Computed values

Task: estimate the r²SCAN result for La2Ru4Si3GeN2 [Amm2, no. 38].
Answer: mean Ge NN distance 1.853 Å

Task: estimate the MACE-MPA-0 (machine-learned potential) result for Na3AgO2 [Ibam, no. 72].
Answer: V/N 15.3 Å³ per atom
Experimentally, it has a volume of 14.68 Å³/atom (diffraction).

Task: estimate the r²SCAN result for LaIrCo2 [C2/m, no. 12].
Answer: V/N 19.1 Å³ per atom

Task: estimate the HSE06 result for CaRhSn5 [P4/mmm, no. 123].
Answer: ΔE_f -0.38 eV atom⁻¹

Task: estimate the r²SCAN result for LuGaO3 [R-3c, no. 167].
Answer: ΔE_f -2.88 eV atom⁻¹

Task: estimate the r²SCAN result for Sr3CaBi6 [C2, no. 5].
Answer: density of states N(E) averaged over approximately E_F ± 0.4 eV 0.394 states/eV per atom, Voigt–Reuss–Hill shear modulus 16.98 GPa, isotropic Young's modulus in the Voigt–Reuss–Hill (VRH) scheme 44.37 GPa, Γ-point frequency of the computational cell's topmost phonon branch 148.8 cm^-1, energy relative to the composition-weighted average of Ca2Bi3 and Sr2Bi3 in their Immm forms 4.361 meV atom⁻¹ and Poisson's ratio (Voigt–Reuss–Hill average) 0.307

Task: estimate the rVV10 result for PtSn2S5Se [P3m1, no. 156] (remark: without LO-TO splitting).
Answer: highest Γ-point phonon frequency 328 cm^-1

Task: estimate the OFR2 result for fct iron platinum (P = 3 GPa).
Answer: net spin moment 1.63 μB/atom
Experimentally, FePt (P4/mmm) at ambient pressure has a net moment of 1.7 μB/atom.